Compound	Space group	observed	Theory	V/N [A^3/atom]
Ti10Zn8AlGa	I4/mmm	-	PET-OMat-S (machine-learned potential)	16
BaRuIrO6	P312	-	r²SCAN	15
TaNb3S10	P1	-	r²SCAN	23
ZnIn2SnN4	Pmm2	-	MACE-MPA-0 (machine-learned potential)	15
damiaoite (PtIn2)	-	volume = 21.48 Å³/atom (diffraction)	N12	22
NbAg3	Fm-3m	-	PET-OMAD-S (machine-learned potential)	17
Ba2PdSn6	P-3m1	-	PET-OMAD-S (machine-learned potential)	28
Pb2Ti4O9Cl2	C2/m	-	r²SCAN	15
OsInO4	P21/c	-	r²SCAN	12
InGa2Te3	C2/m	-	r2SCAN+D3(BJ)	32
Ca2PbO4	Fmmm	Ca2PbO4 (Pbam): volume = 13.73 Å³/atom (diffraction)	SevenNet-l3i5 (machine-learned potential)	16
La2ScAlO6	R-3	-	r²SCAN	12